DFT results

Heusler Co2FeSi
functional: DFT (r2SCAN)
a-axis lattice constant: 5.604 Å
expt.: a = 5.64 Å (Heusler)

CaFe4Sb12 skutterudite
functional: r2SCAN+D4
a-axis lattice constant: 9.156 Å
expt.: a = 9.171 Å (skutterudite)

C54 titanium disilicide
functional: DFT-PBEsol
isotropic shear modulus: 120 GPa
polycrystalline Young's modulus E: 286 GPa
isotropic Poisson's ratio: 0.190
C11: 336 GPa
C12: 31.6 GPa
C13: 88.5 GPa
expt.: shear modulus = 116.9 GPa (single crystal, Hill average of Nakamura's measured elastic constants), Young's modulus = 255.6 GPa (ceramic, 293 K, hot pressed, grain size 20-30 um), Poisson's ratio = 0.24

Laves phase Bi2Cs (#227)
functional: hybrid DFT (HSE06)
E_form: -0.28 eV per atom